Computed values

InGa3Te2Se2 in Cm
functional: PET-OMat-S+D3(BJ) (machine-learned potential)
compression modulus: 27 GPa

BiInO3 in Pna21, +1.6% uniaxial strain along [010]
functional: PET-OMAD-S (machine-learned potential)
energy difference ΔE with respect to the unstrained lattice: 1.325 meV atom⁻¹
uniaxial stress (+ tensile, − compressive): 1.942 GPa

W2Mo2P5As3 in Cm
functional: PBEsol
mean density of states in a window of roughly ±0.4 eV centred on E_F: 0.220 states/eV per atom

UIr6Ge6 in P6/mmm
functional: rVV10
remark: not the ground state
mean density of states in a window of roughly ±0.4 eV centred on E_F: 0.663 states/eV per atom
spin polarization ratio near the Fermi energy: 39.12 %
highest spin magnetic moment among all atomic sites: 1.859 μ_B

MnFe4Co2Ni in I4/mmm
functional: rVV10
lowest q = 0 optical phonon frequency ν_opt (minus sign if imaginary): 106.2 1/cm

Li2O in Pnma
functional: HSE06
photon energy at which the absorption coefficient reaches 10 μm⁻¹: 7.843 eV
R(589 nm): 5.928 %
refractive index at 589 nm: 1.644
extinction coefficient at 589 nm: 0.000
refractive index at 193 nm: 1.873
extinction coefficient at 193 nm: 0.000
experiment: Li2O (cubic, Fm-3m): refractive index 1.644 (at 589 nm, 298 K)

L10 FeAu
functional: WC
mean density of states in a window of roughly ±0.2 eV centred on E_F: 0.894 states/eV per atom
spin polarization ratio near the Fermi energy: -74.46 %
highest spin magnetic moment among all atomic sites: 2.782 μ_B
experiment: FeAu (P4/mmm): ordered moment 2.5 μB (film, for Fe)

La2CoAuC in P4/mmm
functional: r²SCAN+rVV10
calculated band gap E_g: 0.00 eV

Mn2RuSn in F-43m, spins parallel
functional: PBEsol
mean density of states in a window of roughly ±0.4 eV centred on E_F: 1.267 states/eV per atom
spin polarization ratio near the Fermi energy: -9.15 %
highest spin magnetic moment among all atomic sites: 3.102 μ_B

BaIn3 in Pm-3m
functional: r2SCAN
formation energy from the elements: -0.33 eV/atom

Ru3AgCu4 in Cm, on the lattice of Co3AgCu4
functional: r2SCAN
mean density of states in a window of roughly ±0.2 eV centred on E_F: 0.853 states/eV per atom

MgCo2In in P4/mmm
functional: PBEsol
lowest q = 0 optical phonon frequency ν_opt (minus sign if imaginary): 89.69 1/cm

Ti2SnPtS8 in P2/m, -0.5% biaxial strain in the (001) plane
functional: GFN1-xTB (tight binding)
remark: doubtful: it relaxed to a cell whose proportions differ from the given one's by over 8%
V/N: 16.5 Å3/atom

Ni7Si in Fm-3m, -2.4% uniaxial strain along [111]
functional: SevenNet-l3i5 (machine-learned potential)
V/N: 10.6 Å3/atom

Hf3ZrP4 in P3m1
functional: PBEsol
formation energy from the elements: -1.40 eV/atom

RbCd4Bi3 in P4/mmm
functional: WC
remark: doubtful
mean density of states in a window of roughly ±0.2 eV centred on E_F: 0.189 states/eV per atom

Eu4PdCuZn2 in P-6m2
functional: BEEF-vdW
spin polarization ratio near the Fermi energy: 47.36 %
highest spin magnetic moment among all atomic sites: 6.731 μ_B

ZrRuCoGa in P-42m
functional: PBEsol
remark: doubtful
highest spin magnetic moment among all atomic sites: 0.248 μ_B

Fe2NiPd in P4/mmm
functional: EAM (force field)
C44: 77.60 GPa
VRH Poisson's ratio: 0.356
polycrystalline longitudinal elastic wave velocity v_l: 4.770 km s⁻¹
polycrystalline transverse sound velocity: 2.253 km s⁻¹
Debye temperature from elastic constants: 325.6 K

PbMgLa2O5 in Immm
functional: PBEsol
formation energy from the elements: -2.69 eV/atom

Zr3GaN in Cmcm
functional: PET-OMAD-S (machine-learned potential)
compression modulus: 132 GPa

V2CuGa in Ama2
functional: MACE-MPA-0 (machine-learned potential)
remark: without LO-TO splitting
highest Γ-point phonon frequency: 272 1/cm

Ca2Ti2SnO8 in C2/m
functional: LDA
calculated minimum direct band gap: 3.184 eV

MnNi2Mg3 in P4/mmm
functional: r2SCAN
remark: not the ground state
mean density of states in a window of roughly ±0.4 eV centred on E_F: 0.503 states/eV per atom
highest spin magnetic moment among all atomic sites: 4.194 μ_B